Simulation summary

compound & symmetry & experiment & functional & result \\
\hline
triclinic NbLu$_{3}$O$_{7}$ & P$\bar{1}$ & NbLu3O7 (alloy, Fm-3m): band gap = 3.8 eV (absorption edge in optical transmission) & HSE06 & theoretical band gap 4.31 eV \\
Sc3Ni8Rh & R3m & - & r2SCAN & ρλ figure of merit along the worst transport axis 25.3 ×10⁻¹⁶ Ω m²; degree of transport spin polarisation 22 % \\
tetragonal ordered InI$_{0.8}$Cl$_{0.2}$ & I4 & - & r²SCAN+rVV10 & V/N 36.5 Å³/atom \\
tetragonal PdRuZr$_{2}$Sb$_{2}$ & I$\bar{4}$2d & - & r2SCAN & average Zr Bader charge 1.62 e; average Ru Bader charge -1.26 e; average Pd Bader charge -1.19 e; average Sb Bader charge -0.39 e \\
monoclinic RhNi$_{2}$Mg$_{2}$O$_{6}$ & C2/m & - & r²SCAN+U & saturation magnetic polarisation J$_{s}$ 0.32 T; P(E$_{F}$) 100 % \\
La6Pd5Pt & Immm & - & r2SCAN & free-carrier plasma energy without interband screening 4.98 eV; smallest principal value of unscreened ħω_p 4.84 eV; lowest plasmon energy ħω_pl 10.78 eV; solar absorptance at zero transmittance 45 %; luminous transmittance of a 10 nm thick film 24 %; spectral extent of optical hyperbolicity 0.00 eV \\
cubic Y$_{3}$LaSe$_{4}$ & Pm$\bar{3}$m & - & r²SCAN+rVV10 & shortest La–Se bond length 2.92 Å; shortest Y–Se bond length 2.92 Å \\
orthorhombic ScMnBa$_{2}$S$_{5}$ & Cmc2$_{1}$ & - & r²SCAN+rVV10 & conduction-band effective mass along c 1.9 m_e; electron effective mass along [100] 3.0 m_e; electron effective mass along b 4.9 m_e \\
monoclinic C$_{6}$H$_{6}$CaCl$_{2}$N$_{2}$O & Pc & - & r²SCAN+rVV10 & stiffness matrix element C$_{44}$ 11.0 GPa; stiffness matrix element C$_{55}$ 4.1 GPa; stiffness matrix element C$_{66}$ 3.6 GPa; stiffness matrix element C$_{15}$ -0.2 GPa; stiffness matrix element C$_{25}$ -1.9 GPa; stiffness matrix element C$_{35}$ -3.0 GPa \\
Cu2VTe3 & C2/m & - & r2SCAN & magnetic moment per atom 0.25 μ_B/atom \\
monoclinic C$_{9}$H$_{21}$Bi & Pc & - & r²SCAN+rVV10 & E_above_hull 105 meV per atom; E$_{coh}$ 4.02 eV atom⁻¹; ρ 2.10 g/cm³; formation energy with SOC -0.109 eV atom⁻¹ \\
monoclinic Ru$_{2}$V$_{2}$SbAs & Pm & - & r2SCAN & hole eff. mass (b direction) 0.73 m_e; hole eff. mass (15° from [10$\bar{1}$]) 0.90 m_e; hole eff. mass (15° from [101]) 1.1 m_e \\